Simulation summary

With PET-OMat-S (machine-learned potential), we obtain for ZnSbSe in Pmn21 (remark: doubtful: it relaxed to a cell whose proportions differ from the given one's by over 8%; without LO-TO splitting) a maximum zone-center phonon frequency (no LO-TO splitting) of 192 1/cm.
Calculations on NbRuIrCo in Pmmm with PBEsol (remark: without LO-TO splitting) yield a maximum zone-center phonon frequency (no LO-TO splitting) of 214 1/cm.
Calculations on rock salt indium arsenide (ε_[110] = -4.5%, uniaxial) with PET-MAD-S 1.6 (machine-learned potential) (remark: without LO-TO splitting) yield a maximum zone-center phonon frequency (no LO-TO splitting) of 132 1/cm. Measurements on unstrained InAs (zincblende, F-43m) find a highest zone-centre phonon of 217.4 cm⁻¹ (300 K, polarized micro-Raman).
Calculations on Pt₅Rh in P4/mmm with PET-OMat-S (machine-learned potential) (remark: without LO-TO splitting) yield a maximum zone-center phonon frequency (no LO-TO splitting) of 201 1/cm.
With N12, we obtain for Eu₂FeH₆ in Fm3̄m (-1% isotropic strain within the (001) plane) (remark: without LO-TO splitting) a maximum zone-center phonon frequency (no LO-TO splitting) of 1570 1/cm.
Calculations on MgAs₂O₆ in P3̄1m (ε_[112̄0] = -2.4%, uniaxial) with r²SCAN (remark: without LO-TO splitting) yield a maximum zone-center phonon frequency (no LO-TO splitting) of 768 1/cm.
With PET-OMAD-S (machine-learned potential), we obtain for Zn3Ag3Al2 in P-62m (remark: without LO-TO splitting) a maximum zone-center phonon frequency (no LO-TO splitting) of 276 1/cm.
Calculations on K₃LuNb₂O₈ in P3̄m1 with r2SCAN+D3(BJ)-ATM (remark: without LO-TO splitting) yield a maximum zone-center phonon frequency (no LO-TO splitting) of 902 1/cm.
Calculations on SnTiSe₂Te₂ in P3m1 with rev-vdW-DF2 (remark: without LO-TO splitting) yield a maximum zone-center phonon frequency (no LO-TO splitting) of 257 1/cm.
With PBEsol, we obtain for Rb₂Ag₂SeTe in P6̄m2 (remark: without LO-TO splitting) a maximum zone-center phonon frequency (no LO-TO splitting) of 164 1/cm.
With r²SCAN, we obtain for half-Heusler TiFeTe (remark: without LO-TO splitting) a maximum zone-center phonon frequency (no LO-TO splitting) of 268 1/cm.
With HSE06, we obtain for AgBiOSe in P4/nmm (+1.5% isotropic strain within the (110) plane) (remark: without LO-TO splitting) a maximum zone-center phonon frequency (no LO-TO splitting) of 413 1/cm.
With HSE06, we obtain for LaAlGa₂ in P3̄m1 (remark: without LO-TO splitting) a maximum zone-center phonon frequency (no LO-TO splitting) of 285 1/cm.
With r²SCAN, we obtain for V5Al in Cmmm (on the lattice of Nb5Al) (remark: without LO-TO splitting) a maximum zone-center phonon frequency (no LO-TO splitting) of 278 1/cm.
With PBEsol, we obtain for CsCaLaBr6 in P312 (remark: without LO-TO splitting) a maximum zone-center phonon frequency (no LO-TO splitting) of 208 1/cm.
Calculations on TaTi₂SiC₄ in P3m1 (at a pressure of 4.5 GPa) with PBEsol (remark: without LO-TO splitting) yield a maximum zone-center phonon frequency (no LO-TO splitting) of 746 1/cm.
Calculations on BaPdIn in P-6m2 with PET-MAD-S 1.6 (machine-learned potential) (remark: without LO-TO splitting) yield a maximum zone-center phonon frequency (no LO-TO splitting) of 154 1/cm.
With HSE06, we obtain for Pb₄CdSTe₄ in R3̄m (ε_[11̄00] = +1%, uniaxial) (remark: without LO-TO splitting) a maximum zone-center phonon frequency (no LO-TO splitting) of 189 1/cm.
With HISS, we obtain for YNbN₂ in P6₃/mmc (+3% isotropic strain within the (0001) plane) (remark: without LO-TO splitting) a maximum zone-center phonon frequency (no LO-TO splitting) of 698 1/cm.
Calculations on In₄GaP₄Sb in Imm2 (at a pressure of 1.5 GPa) with GFN1-xTB (tight binding) (remark: without LO-TO splitting) yield a maximum zone-center phonon frequency (no LO-TO splitting) of 364 1/cm.
With HSE06, we obtain for PbCu2SiSe2Te2 in C2 (remark: without LO-TO splitting) a maximum zone-center phonon frequency (no LO-TO splitting) of 396 1/cm.
Calculations on BaCaAg₂AsP in C2/m with r²SCAN (remark: without LO-TO splitting) yield a maximum zone-center phonon frequency (no LO-TO splitting) of 266 1/cm.
With r²SCAN, we obtain for ordered Sc₀.₇₅Ga₀.₂₅N in I4/mmm (at a pressure of 5 GPa) (remark: without LO-TO splitting) a maximum zone-center phonon frequency (no LO-TO splitting) of 590 1/cm.
Calculations on ordered InP₀.₂Sb₀.₈ in R3m (-3% isotropic strain within the (0001) plane) with MACE-MPA-0 (machine-learned potential) (remark: without LO-TO splitting) yield a maximum zone-center phonon frequency (no LO-TO splitting) of 284 1/cm.